NiSc<sub>3</sub>Zn<sub>2</sub> (space group P-3m1, trigonal), at 6 GPa
functional: HSE06
computed bandgap energy: 0.00 eV

C<sub>7</sub>H<sub>7</sub>NO<sub>3</sub>Se (space group P-1, triclinic)
functional: B3PW91
computed bandgap energy: 3.28 eV

Pt<sub>2</sub>Se<sub>6</sub>Sn (space group C2/m, monoclinic), -1% uniaxial strain along [010]
functional: HSE06+D3(BJ)
computed bandgap energy: 1.00 eV

Mo<sub>3</sub>NbTaTi (space group P2<sub>1</sub>/m, monoclinic)
functional: TM
computed bandgap energy: 0.00 eV

CaGa<sub>4</sub>O<sub>7</sub> (space group C2/c, monoclinic), +1.5% uniaxial strain along [010], other dimensions held
functional: GLLB-SC
computed bandgap energy: 5.23 eV

Rh8Ge (space group I4/mmm), -3% biaxial strain in the (110) plane
functional: HISS
computed bandgap energy: 0.00 eV

FeHf<sub>2</sub>Pb (space group Cmcm, orthorhombic)
functional: PBEsol+DMFT
computed bandgap energy: 0.00 eV

Cd<sub>3</sub>Se<sub>4</sub>Sn (space group I4/mmm, tetragonal), on the lattice of SnGe3Se4
functional: HSE06
computed bandgap energy: 0.00 eV

ZnInGeAs3 (space group Cm), -3% biaxial strain in the (001) plane
functional: PBEsol
computed bandgap energy: 0.00 eV

GaNi<sub>5</sub>P (space group P4/mmm, tetragonal), -2% biaxial strain in the (100) plane
functional: r2SCAN
computed bandgap energy: 0.00 eV

CMoNTi (space group R3m, rhombohedral)
functional: SCAN
computed bandgap energy: 0.00 eV

La<sub>3</sub>PbRu (space group Pm-3m, cubic)
functional: PBEsol
computed bandgap energy: 0.00 eV

Cl<sub>2</sub>Ge<sub>2</sub>O<sub>2</sub>Zn (space group C2/m, monoclinic)
functional: rev-vdW-DF2
computed bandgap energy: 2.47 eV

PtSbSe (space group P2<sub>1</sub>3, cubic)
functional: HSEsol
computed bandgap energy: 0.00 eV

AuNi2InSn4 (space group P-3m1), -0.5% biaxial strain in the (11-20) plane
functional: r2SCAN
computed bandgap energy: 0.00 eV

Al<sub>4</sub>AsPSb<sub>2</sub> (space group Amm2, orthorhombic), at 1 GPa
functional: TASK
computed bandgap energy: 1.52 eV

Hf<sub>3</sub>NbZn<sub>8</sub> (space group P3m1, trigonal)
functional: PBEsol+DMFT
computed bandgap energy: 0.00 eV

rhombohedral AgBiSe<sub>2</sub>, at 6 GPa
functional: M11
computed bandgap energy: 4.71 eV
measured: AgBiSe2 (P-3m1) at ambient pressure: band gap = 0.6 eV (at an unstated temperature)

Al<sub>3</sub>FeRh<sub>2</sub> (space group P4/mmm, tetragonal), +1.8% shear strain between [100] and [001]
functional: OFR2
computed bandgap energy: 0.00 eV

BaLaN (space group P4/nmm, tetragonal)
functional: HSE06
computed bandgap energy: 0.00 eV

KNaPRb (space group P6<sub>3</sub>mc, hexagonal)
functional: HSE06
computed bandgap energy: 0.88 eV

InSb (space group Pmna, orthorhombic), +3% uniaxial strain along [001], other dimensions held
functional: HSE06
computed bandgap energy: 0.00 eV
measured: unstrained InSb (cubic, F-43m): band gap = 0.18 eV (300 K)

TaHg5 (space group P4/mmm), on the lattice of TaAu5
functional: PBEsol+SOC
computed bandgap energy: 0.00 eV

C<sub>2</sub>Ge<sub>2</sub>Sn (space group C2/m, monoclinic)
functional: r2SCAN
computed bandgap energy: 0.00 eV

CaGe<sub>2</sub>Mn<sub>2</sub>Sc (space group P-3m1, trigonal)
functional: LDA
computed bandgap energy: 0.00 eV

HfN<sub>2</sub>W<sub>3</sub> (space group P4mm, tetragonal)
functional: rSCAN
computed bandgap energy: 0.00 eV

AuNi<sub>3</sub>Sn<sub>3</sub> (space group Cm, monoclinic)
functional: r2SCAN
computed bandgap energy: 0.00 eV

GeHf<sub>2</sub>O<sub>8</sub>Si (space group P2/m, monoclinic)
functional: DD-RSH-CAM
computed bandgap energy: 4.76 eV

RuIrCu2Al2 (space group Fmm2)
functional: PBEsol
computed bandgap energy: 0.00 eV

Pb<sub>2</sub>S<sub>3</sub>Sn<sub>2</sub>Te (space group Pmm2, orthorhombic), -3.6% uniaxial strain along [100]
functional: HSE06
remark: doubtful
computed bandgap energy: 0.16 eV

MoN<sub>12</sub>WZr<sub>6</sub> (space group Cm, monoclinic), +1% uniaxial strain along [010]
functional: HSE06
computed bandgap energy: 2.48 eV

CaCoNiGa2 (space group P42/mmc)
functional: HSE06
computed bandgap energy: 0.00 eV